TaCo₈ (I4/mmm, no. 139), without spin polarization / r²SCAN / elastic shear modulus 146 GPa / E 372 GPa
TiPt₂Be (P6₃/mmc, no. 194) / r²SCAN / elastic shear modulus 50 GPa / E 139 GPa
TiTaNi (Fddd, no. 70) / GGA-PBE / elastic shear modulus 51.1 GPa / E 140 GPa
Tl₂Cd₃PoTe₃ (P2₁/m, no. 11) / r²SCAN+rVV10 / elastic shear modulus 11 GPa / E 29 GPa
Ti₄Be₃Si₃ (Amm2, no. 38) / r²SCAN / elastic shear modulus 97 GPa / E 237 GPa
CuGaSnS₄ (I4̄, no. 82) / r²SCAN / elastic shear modulus 26 GPa / E 65 GPa
Nb₇Ga (Im3̄m, no. 229) / GGA-PBE / elastic shear modulus 49 GPa / E 134 GPa
FeAl₃O₆ (R3̄, no. 148) / r²SCAN+U / elastic shear modulus 138 GPa / E 349 GPa
NdPO₄ (P2₁/c, no. 14) / r²SCAN / elastic shear modulus 62 GPa / E 160 GPa; vs observed: shear modulus 61 GPa (polycrystal), Young's modulus 157 GPa (polycrystal)
NaTcO₄ (I4̄2m, no. 121) / r²SCAN / elastic shear modulus 11.3 GPa / E 30 GPa
AgNiCl3 (R-3) / r²SCAN / elastic shear modulus 10 GPa / E 27 GPa
Ca₂Be(BO₃)₂ (C2, no. 5) / r²SCAN+rVV10 / elastic shear modulus 27 GPa / E 74 GPa
AgTa(BO₃)₂ (R3̄, no. 148) / r²SCAN / elastic shear modulus 36 GPa / E 96 GPa
CaCo₄B₄ (P4₂/n, no. 86) / r²SCAN / elastic shear modulus 130 GPa / E 322 GPa
NbNi₂Zn (Fm3̄m, no. 225) / r²SCAN / elastic shear modulus 51.2 GPa / E 141 GPa
GdMgZn2 (Fm-3m) / r²SCAN / elastic shear modulus 40 GPa / E 100 GPa
CsBeVO₄ (P3̄m1, no. 164) / r²SCAN+rVV10 / elastic shear modulus 30 GPa / E 75 GPa
Li2CaPb (Fm-3m) / r²SCAN / elastic shear modulus 27.3 GPa / E 64 GPa
Nb2VCoP2 (Pmc21) / r²SCAN / elastic shear modulus 119 GPa / E 305 GPa
LaAlSi (I4₁md, no. 109) / r²SCAN / elastic shear modulus 59 GPa / E 144 GPa
La₂YbO₄ (Fd3̄m, no. 227) / r²SCAN / elastic shear modulus 39 GPa / E 104 GPa
LiAlO₂ (P2/m, no. 10) / r²SCAN / elastic shear modulus 133 GPa / E 319 GPa
LuNbCS (R3m) / GGA-PBE / elastic shear modulus 116 GPa / E 279 GPa
ZrCo₂Ge₂ (I4/mmm, no. 139) / r²SCAN / elastic shear modulus 92 GPa / E 234 GPa
CrTiTaO₆ (P4₂nm, no. 102) / r²SCAN+U / elastic shear modulus 114 GPa / E 295 GPa
InCrO3 (Pnma) / GGA-PBE / elastic shear modulus 85 GPa / E 221 GPa
LiSi (I4₁/a, no. 88) / r²SCAN / elastic shear modulus 41 GPa / E 98 GPa
KBiCdO₄ (P2₁/m, no. 11) / r²SCAN+rVV10 / elastic shear modulus 28 GPa / E 72 GPa
antifluorite K2PtCl6 (Fm-3m) / r²SCAN / elastic shear modulus 9 GPa / E 24 GPa
Lu₂HgTe₄ (Fd3̄m, no. 227) / r²SCAN+rVV10 / elastic shear modulus 15 GPa / E 40 GPa
beta1-NiZn / r²SCAN / elastic shear modulus 70.4 GPa / E 186 GPa
YCuS₂ (P2₁2₁2₁, no. 19) / r²SCAN+rVV10 / elastic shear modulus 37 GPa / E 98 GPa